{"formula": "zirconium trisulfide (ZrS3)", "sg": "Cmcm", "case": "at 4.5 GPa", "xc": "HSE06+D3(BJ)", "calculated bandgap [eV]": 1.6, "measured": "ZrS3 (P21/m) at ambient pressure: optical gap = 2.0 eV (rounded literature value)"}
{"formula": "Ti4PbSiN2", "sg": "P-6m2", "xc": "BEEF-vdW", "ΔHf [eV per atom]": -1.0}
{"formula": "copper zinc arsenide (CuZnAs)", "sg": "P63mc", "xc": "GGA-PBEsol", "ΔHf [eV per atom]": 0.0}
{"formula": "distrontium iridium tetroxide (Sr2IrO4)", "sg": "P4/mmm", "case": "biaxially strained by -3% in the (100) plane", "xc": "HSE", "magnetic moment per atom [μB/atom]": 0.0, "measured": "unstrained Sr2IrO4 (I41/acd): saturation moment per atom = 0.02 μB (weak ferromagnetic moment from spin canting, approximate)"}
{"formula": "Ba2Pd4As3Sb", "sg": "P-4m2", "xc": "N12", "mean atomic volume [A^3/atom]": 21}
{"formula": "CsKNH5", "sg": "Cm", "xc": "SCAN", "remark": "doubtful", "harmonic mean of the directional hole effective masses [m_0]": 7.030}
{"formula": "Ta4ZnPbC2", "sg": "P-6m2", "xc": "DFT-LDA", "near-Fermi-level density of states (DOS, window half-width ≈ 0.2 eV) [states/eV per atom]": 0.483}
{"formula": "scandium zirconium titanium oxide (Sc6ZrTiO2)", "sg": "Cm", "xc": "GGA-PBEsol", "mean atomic volume [A^3/atom]": 18}
{"formula": "Ga2Al2NP3", "sg": "Cm", "case": "biaxially strained by +1% in the (100) plane", "xc": "TASK", "calculated min. direct gap [eV]": 1.569}
{"formula": "C14H14N4O4", "sg": "P-1", "case": "at 1 GPa", "xc": "HSE06+D3(BJ)", "remark": "doubtful: the cell isn't fully relaxed", "calculated min. direct gap [eV]": 3.172}
{"formula": "As10Te3", "sg": "R-3m", "case": "at 1.5 GPa", "xc": "r2SCAN+D3(BJ)", "ΔV/V0 [%]": -3.673}
{"formula": "LuAu2", "sg": "P6/mmm", "xc": "PET-OMat-S (machine-learned potential)", "remark": "without LO-TO splitting", "highest optical phonon frequency at Γ [cm^-1]": 150}